Computed values

Crystal	Symmetry	Case	Method	Remark	Result	expt.
tantalum niobium nitride (TaNbN)	P31m, no. 157	neutral interstitial hydrogen atom (H_i), 27-atom cell, chemical potentials of the pure elements	MACE-MPA-0 (machine-learned potential)	-	E_f -0.3 eV	-
Sc2AlN3	-	(001) film, about 13 Å thick, with Y for the outermost Sc	PBE	-	calculated Eg^dir 0.183 eV	-
TaNbCTe	Imm2, no. 44	-	PBE	-	min. optical phonon freq. at Γ (imag. as negative) 60.83 cm⁻¹	-
SiCO4	C222_1, no. 20	boron substitutional on carbon (BC), site fraction 1/4	PBE	-	net spin magnetisation per cell 0.965 μ_B; largest atomic spin magnetic moment 0.100 μ_B	-
WMoTe4	C2/m	sheet, 2 layers	PBE0@PBE	-	calculated Eg^dir 2.137 eV	-
chalcopyrite ZnSnAs2	-	-	MACE-MPA-0+D3(BJ) (machine-learned potential)	-	average volume per atom 25 Å3/atom	volume 25.04 Å³/atom (diffraction)
Mg2ZnAs2P4	P-42m	-	LDA	doubtful: the cell and its end members may not have kept one structure	excess enthalpy over a mechanical mixture of P-43m Mg3As2P4 and P-43m Zn3As2P4 1.006 meV atom⁻¹	-
TiGeCSi	P3m1	-	PBEsol	-	density of states N(E) averaged over approximately EF ± 0.4 eV 0.162 states/eV per atom	-
(111) Si-I surface	-	H-capped slab of thickness 12.6 Å	PET-OMat-S (machine-learned potential)	-	surface formation energy with respect to the bulk and H2 molecules 0.063 J m⁻²	-
HfNbN2	C2/m	(010) surface, 4.6 Å film	MACE-MPA-0 (machine-learned potential)	-	specific surface energy 2.2 J m⁻²	-
Ge5C	I-4m2, no. 119	neutral germanium-site vacancy (VGe) (site 2 of 3), Ge-rich limit, 30-atom supercell	SevenNet-l3i5 (machine-learned potential)	-	E_f 0.4 eV	-
defect chalcopyrite HgGa2S4	I-4	In substituting for Hg, 1 in 5	r²SCAN	-	substitution energy E_sub 0.1 eV	-
TiOCl	Pmmn, no. 59	isolated sheet, number of layers: 1	LDA	-	density of states N(E) averaged over approximately EF ± 0.2 eV 0.520 states/eV per atom	-
zinc-blende ZnS	F-43m	(110) surface, 11.6 Å film	LAK	doubtful: it includes the strain energy of another functional's geometry	specific surface energy 0.6 J m⁻²	-
yttrium silver fluoride (YAgF4)	R-3m, no. 166	lead substitutional on yttrium (PbY), site fraction 1/4	PW91	-	net spin magnetisation per cell 1 μ_B; largest atomic spin magnetic moment 0.188 μ_B	-
ZrMoS3Te	P3m1, no. 156	neutral antisite molybdenum on the zirconium sublattice (MoZr) (site 2 of 2), supercell of 36 atoms	PBE+D3(BJ)	-	density of states N(E) averaged over approximately EF ± 0.4 eV 0.298 states/eV per atom	-